First-principles data

| formula | symmetry | case | method | remark | result | observed |
|---|---|---|---|---|---|---|
| TbDyC4 | C2/m | - | DFT-r2SCAN | - | shear modulus 47 GPa; Young modulus 124 GPa | - |
| triclinic AgSi29N40(011) surface | P1 | - | DFT-r2SCAN | - | surface energy per unit area 2.2 J m-2 | - |
| tetragonal RhCoTi2(102) surface | P4/mmm | - | DFT-r2SCAN | - | WF 4.2 eV | - |
| cubic RuV2Ge | F-43m | - | DFT-r2SCAN | - | bulk modulus 207 GPa | - |
| NdFeRu | Imma | - | r²SCAN+rVV10 | - | mass density 9.32 g cm⁻³; formation energy ΔEcp relative to the most competing phases 43 meV/atom; total density of states (TDOS) at EF 0.71 per eV per atom | - |
| orthorhombic Ti4N(201) surface | Cmmm | - | the study of a molecule's splitting in DFT (r²SCAN, on a path from the gas that only a learned potential relaxed) | on (201) | r2SCAN H2(g) dissociative chemisorption barrier 0 eV | - |
| tetragonal Si2BP | I-42d | - | HSEsol | - | calculated energy band gap 0.8 eV | - |
| Mg4Zn12TeSe15 | Cm | - | r²SCANh | - | calculated energy band gap 2.6 eV | - |
| rhombohedral InLa2Te | R-3m | - | r²SCAN+rVV10 | - | shear modulus 22 GPa; Young modulus 59 GPa | - |
| orthorhombic CdNdKTe3 | Cmcm | - | HSE06+D3 | - | enthalpy of formation -1.2 eV per atom | - |
| orthorhombic rubidium metavanadate | Pbcm | - | DFT-HSE06 | - | calculated energy band gap 4.7 eV | band gap = 3.1 eV (powder, 295 K, diffuse reflectance) |
| monoclinic ordered AgAlTe0.5S1.5 | C2 | - | DFT-HSE06 | - | calculated energy band gap 2.6 eV | - |
| hexagonal GaHfCu2 | P63/mmc | - | r²SCAN+rVV10 | - | net spin moment 0.0 μB per atom | - |
| Al32BiSb15P16 | I-4 | - | HSEsol | - | calculated energy band gap 1.7 eV | - |
| monoclinic Sc4SbS3 | C2/m | - | r²SCAN+rVV10 | - | bulk modulus 95 GPa | - |
| TaNbC2 | R-3m | dilute Ag solute | DFT-r2SCAN | - | solution energy of Ag 4.35 eV; Ag solution enthalpy at saturation 4.35 eV; ΔV_rel(Ag) 3.4 Å³ | - |
| trigonal Pb2Sb2Te5 | P-3m1 | - | DFT-HSE06 | - | calculated energy band gap 0.7 eV | - |
| Co4Ni5 | I4/mmm | - | DFT-r2SCAN | - | volume 11 Å^3/atom | - |
| hexagonal AlPdGd | P-62m | - | DFT-r2SCAN | - | surface energy γ of the lowest-energy face in its most stable termination 1.26 J m-2 | - |
| monoclinic Nb5ZrC4 | C2/m | temperature: 1600 | PET-MAD, by classical dynamics | - | mean αL (300–1600 K) from uMLIP molecular dynamics 7.4 ppm/K | - |
| NbMnB3 | Cmcm | (150) surface | DFT-r2SCAN | on (150), with the saddle 0.23 eV below the gas | r2SCAN H2O(g) dissociative chemisorption barrier 0.00 eV | - |
| monoclinic CdAg2GeTeS3 | Cm | - | r²SCAN+rVV10 | - | volume 24 Å^3/atom | - |
| tetragonal Cr2ThSi2C | P4/mmm | - | DFT (LDA) | - | net spin moment 0.0 μB per atom | - |
| Co2SbSe | P-6m2 | - | r²SCAN+rVV10 | - | net spin moment 0.7 μB per atom | - |